DFT results

| Formula | Symmetry | Case | Method | Result | expt. |
|---|---|---|---|---|---|
| BaGa2Se4 | Cccm | - | HSE06, with r²SCAN's spin-orbit correction | theoretical absorber energy bandgap (Eg) in the photodiode 2.67 eV | - |
| monoclinic ZrNbO4F | Cc | - | r2SCAN | G-modulus 45 GPa; elastic modulus 115 GPa | - |
| orthorhombic KTiNbO5 | Pnma | - | r²SCAN+rVV10 | V/N 13.8 Å³ per atom | - |
| cubic Sc2OsPt(110) surface | Fm-3m | - | r²SCAN+rVV10 | E_vac − EF 4.24 eV | - |
| Ba2ZnS3 | Pnma | temperature: 300, mass of: Ba, mass: 40.0 | Boltzmann equation in r²SCAN+rVV10, with Ba's mass set to 40 | Tr(κph)/3 at T = 300 K from the phonon Boltzmann equation at the r2SCAN level, with one atomic species assigned a different mass 2.65 W/(m·K); largest eigenvalue of κ_lat (r2SCAN, phonon BTE, T = 300 K, one element's mass altered) 3.26 W/(m·K); κ_lat along the lowest-conductivity axis (T = 300 K, BTE, r²SCAN, mass of one atomic species changed) 2.21 W/(m·K); κL,max/κL,min at 300 K (r²SCAN, BTE, mass of one element modified) 1.48; κ_lat (avg., isotopically pure, 300 K, r2SCAN-BTE, mass of one element modified) 2.68 W/(m·K); mean relative phonon linewidth at 300 K (BTE, r2SCAN, one element's mass changed) 1.76 % | - |
| rhombohedral Bi2MgTe4 | R-3m | - | Boltzmann equation in r²SCAN+rVV10 | wave-like tunneling fraction of the lattice thermal conductivity at 300 K from the Boltzmann transport equation with r2SCAN 7.94 %; ⟨Γ/ω⟩ (phonon BTE, r2SCAN, 300 K) 3.65 % | - |
| rhombohedral CdBiAs | R3m | - | r²SCAN+rVV10 | density 8.42 g cm⁻³; E_hull (compound itself excluded from the hull) 195 meV atom⁻¹; E_coh 2.22 eV/atom; Fermi-level density of states 0.411 per eV per atom | - |
| hexagonal Sc2Al | P6_3/mmc | - | PBEsol, at 300 K with vibrations | PBEsol volume at 300 K including vibrational effects 20.90 Å³ per atom | - |
| tetragonal FeGa2Se4 | P-42m | - | r2SCAN | largest local moment 3.31 Bohr magnetons; magnetization 0.00 T; energy advantage of parallel spin alignment over the best alternative arrangement -24 meV per magnetic atom | - |
| brannerite-type MgV2O6 | C2/m | - | r2SCAN | V/N 11.2 Å³ per atom | volume 11.28 Å³/atom (diffraction) |
| PbInIO6 | P312 | - | r2SCAN | total magnetic moment per atom 0.00 μB/atom | - |
| Ga2Se5 | C2/m | - | DD-r²SCANH with spin-orbit coupling | theoretical energy gap 1.99 eV | - |
| cubic K3Hg4F12 | Im-3 | - | r²SCAN+rVV10 | current spin polarization P (majority minus minority) 0.00 %; Fermi velocity (RMS average) 2.86 10⁵ m/s; smallest principal value of the plasma frequency tensor 1.89 eV; resistivity–MFP product 39.8 10⁻¹⁶ Ω m²; ρ0λ along the optimal transport axis 39.8 10⁻¹⁶ Ω m²; resistivity times electron mean free path along the axis where the product is largest 39.8 10⁻¹⁶ Ω m² | - |
| PdPb2 | I4/mcm | - | r²SCAN+rVV10 | V/N 23.1 Å³ per atom | volume 22.95 Å³/atom (diffraction) |
| Cr2AlC MAX phase | - | - | r2SCAN | E_form -0.13 eV/atom | - |
| kesterite-type Cu2ZnSiS4 | - | - | r²SCAN's bands fitted to HSE06's (with spin-orbit coupling) | HSE06 band gap of the underlying bands, including spin–orbit coupling 3.18 eV | - |
| trigonal PbZr2O6 | P-31m | - | B3LYP, of the electrons alone, at long wavelengths | birefringence δ 0.131; refractive index (RI) 2.265 | - |
| tetragonal In3AlP4 | I-42m | - | HSE06 | theoretical energy gap 1.99 eV | In3AlP4 (alloy, P63mc): band gap 2.05 eV (nanostructure, 300 K, cathodoluminescence) |
| hexagonal La5Si3O13 | P6_3/m | - | r²SCAN0 | theoretical minimum direct energy gap 1.99 eV; density 5.54 g cm⁻³; E_hull (compound itself excluded from the hull) 58 meV atom⁻¹ | - |
| hexagonal Hf4InC3 | P6_3/mmc | - | r2SCAN | G-modulus 132 GPa; elastic modulus 316 GPa | - |
| Al4SiC4 | P63mc | - | Boltzmann equation in r²SCAN | wave-like tunneling fraction of the lattice thermal conductivity at 300 K from the Boltzmann transport equation with r2SCAN 1.18 %; κL anisotropy (max/min) at 300 K from the r²SCAN phonon BTE 1.60; smallest principal value of the lattice thermal conductivity tensor at 300 K from the Boltzmann transport equation with r²SCAN 20.23 W/(m·K); ⟨Γ/ω⟩ (phonon BTE, r2SCAN, 300 K) 0.89 %; κl,avg (300 K, phonon BTE, r2SCAN) 28.27 W/(m·K); direction-averaged κL (r2SCAN, 300 K, 20 nm grains) 9.54 W/(m·K) | - |
| L21 Ni2TaGa(110) surface | - | no spin | r2SCAN | surface energy σ 2.09 J/m² | - |
| trigonal CaLa2C | P-3m1 | - | r2SCAN | density 4.30 g cm⁻³; E_coh 4.53 eV/atom | - |
| tetragonal LaCuAl6 | P4/mmm | - | phonons alone in r²SCAN, at 300 K | conduction-electron mean free path at 300 K calculated with r2SCAN plus any correction for spin-orbit interaction 11.6 nm; phonon contribution to the electrical resistivity at 300 K 22.93 μΩ-cm | - |